Task: estimate the PBEsol result for SrZrO₃ (space group Imma).
Answer: lowest zone-center optical phonon frequency (negative if imaginary) 69.64 cm-1, one-third of the trace of the high-frequency dielectric tensor 4.666 and isotropically averaged refractive index n(λ → ∞) 2.160

Task: estimate the PBE result for TaNb₂P₃ (space group I4/mmm).
Answer: volumetric mass density 7.809 g/cm3, mean distance to the closest neighbouring atom 2.503 Å, lattice constant a 3.582 Å, c-axis lattice parameter 15.24 Å and average P-site bond length (6 nearest neighbors) 2.536 Å

Task: estimate the rigid-ion Morse (force field) result for Mg2ZrO4 (space group Imma) (+3% uniaxial strain along [010], other dimensions held).
Answer: strain energy 9.839 meV atom⁻¹ and stress along the uniaxial loading direction (positive for tension) 8.586 GPa

Q: What does rev-vdW-DF2 give for anatase HfO₂?
A: The lowest zone-center optical phonon frequency (negative if imaginary) is 115.4 cm-1.

Q: What does PBEsol give for NaNbO3 (space group R3c)?
A: The volumetric mass density is 4.555 g/cm3, the mean distance to the closest neighbouring atom is 1.998 Å, the lattice constant a is 5.494 Å, the c-axis lattice parameter is 13.71 Å and the average Na-site bond length (6 nearest neighbors) is 2.481 Å.
As measured, it has a = 5.486, c = 13.73 Å (84 K, diffraction). As measured, NaNbO3 (lueshite, Pbcm) has a density of 4.44 g/cm³.

Q: What does PBEsol give for KCaZrBiO₆ (space group F4̄3m) (remark: without LO-TO splitting)?
A: The highest optical phonon frequency at Γ is 802 cm-1.

Task: estimate the optB88-vdW result for SbVSe₄ (space group P6̄m2).
Answer: net magnetic moment μ 0.15 μB per atom

Q: What does PBEsol give for Hg4ZnSe5 (space group R3m) (+0.5% biaxial strain in the (0001) plane)?
A: The lattice strain perpendicular to the (0001) planes is -0.427 %.

Task: estimate the PBE+D3 result for Ga₂GeSiO₇ (space group Cm).
Answer: calculated electronic band gap 2.84 eV

Q: What does PBE give for B20 CoSi (+1.6% biaxial strain in the (111) plane)?
A: The cell volume per atom is 11.1 Å³ per atom.

Q: What does PBE give for rock-salt TiN (space group Fm-3m) (+0.75% uniaxial strain along [110])?
A: The near-Fermi-level density of states (DOS, window half-width ≈ 0.2 eV) is 0.428 states/eV per atom, the average band velocity magnitude at EF is 6.963 10⁵ m/s, the strain energy is 0.625 meV atom⁻¹ and the stress along the uniaxial loading direction (positive for tension) is 3.287 GPa.

Q: What does PBE give for La₂YLuO₆ (space group Pm) (-1.5% uniaxial strain along [100]) (remark: doubtful)?
A: The hole effective mass (harmonic mean over directions) is 6.364 m_0.

Q: What does PBE give for LiInSi₂O₆ (space group Pmm2) (remark: doubtful: it includes the strain energy of another functional's geometry)?
A: The heat of formation is -2.11 eV atom⁻¹.

Task: estimate the PET-OMat-S (machine-learned potential) result for Hf3PtSi4 (space group Pm) (remark: without LO-TO splitting).
Answer: highest optical phonon frequency at Γ 388 cm-1

Q: What does PBEsol give for Al2AgCuCl8 (space group P-4) (remark: doubtful)?
A: The hole effective mass (harmonic mean over directions) is 5.887 m_0.

Q: What does PBEsol give for Ta2Ru2IrCo3 (space group C2/m) (-1.5% biaxial strain in the (001) plane)?
A: The near-Fermi-level density of states (DOS, window half-width ≈ 0.2 eV) is 0.954 states/eV per atom, the strain energy is 12.47 meV atom⁻¹ and the half-trace of the in-plane stress tensor (compression negative) is -10.33 GPa.

Task: estimate the optB88-vdW result for AuCuSn₂ (space group P3̄m1).
Answer: elastic modulus C13 53.66 GPa, elastic modulus C33 136.2 GPa and elastic modulus C44 35.91 GPa

Q: What does LDA give for low quartz (SiO₂) (-2.4% uniaxial strain along [0001])?
A: The calculated electronic band gap is 5.51 eV.
Experimentally, unstrained SiO2 (quartz, P3121) has a band gap of 9.0 eV (approximate).

Task: estimate the LAK result for SnSi₄C₅ (space group R3m) (+6.75% shear strain between [1-100] and [0001]).
Answer: calculated smallest direct gap 3.159 eV

Q: What does PET-OMAD-S (machine-learned potential) give for Sn3Ge3Si4 (space group Imm2) (remark: without LO-TO splitting)?
A: The highest optical phonon frequency at Γ is 361 cm-1.

Q: What does PET-MAD-S 1.6 (machine-learned potential) give for Li2TiF6 (space group P42/mnm) (-1.5% biaxial strain in the (001) plane) (remark: without LO-TO splitting)?
A: The highest optical phonon frequency at Γ is 701 cm-1.

Q: What does PET-OMat-S (machine-learned potential) give for Cs2SnPCl (space group P-6m2)?
A: The cell volume per atom is 43.1 Å³ per atom.

Task: estimate the PBE+D3(BJ) result for SnPBr (space group P3m1).
Answer: heat of formation -0.27 eV atom⁻¹

Task: estimate the PBE result for Cd₃MgS₂Se₂ (space group P3m1).
Answer: effective mass of electrons 0.13 m_0

Task: estimate the MACE-MPA-0 (machine-learned potential) result for CdFe2O4 (space group I41/amd) (+2% biaxial strain in the (001) plane, other dimensions held) (remark: doubtful).
Answer: strain energy 9.478 meV atom⁻¹ and half-trace of the in-plane stress tensor (compression negative) 5.902 GPa

Q: What does PBE give for Na₂PtO₃ (space group Fddd) (-3% biaxial strain in the (001) plane)?
A: The distance from O to its farthest first-shell neighbor is 2.383 Å and the lattice strain perpendicular to the (001) planes is 1.942 %.

Task: estimate the r2SCAN result for In6P5As (space group C222) (+1.2% biaxial strain in the (001) plane).
Answer: hole effective mass (harmonic mean over directions) 0.134 m_0, strain energy 2.043 meV atom⁻¹ and half-trace of the in-plane stress tensor (compression negative) 1.049 GPa

Task: estimate the r2SCAN result for Zr2CS MAX phase (space group P63/mmc) (+2.4% biaxial strain in the (11-20) plane).
Answer: lattice strain perpendicular to the (112̄0) planes -1.344 %

Task: estimate the LDA result for Cu₂SSe (space group P3m1) (+1.5% biaxial strain in the (0001) plane, other dimensions held).
Answer: mean distance to the closest neighbouring atom 2.264 Å, d_min(Cu–first shell) 2.219 Å and distance from Cu to its farthest first-shell neighbor 2.358 Å

Q: What does MACE-MPA-0 (machine-learned potential) give for Pb₅SeTe₄ (space group R3̄m) (-3% uniaxial strain along [11-20])?
A: The cell volume per atom is 34.0 Å³ per atom.

Task: estimate the PET-OMAD-S (machine-learned potential) result for Ga₃AlB₂N₆ (space group Cm).
Answer: cell volume per atom 9.3 Å³ per atom

Task: estimate the PBE result for 10H-ZnS (space group P6₃mc).
Answer: hole effective mass (harmonic mean over directions) 0.397 m_0
Experiment gives ZnS (phase not stated) a hole mass of 0.59 m_e.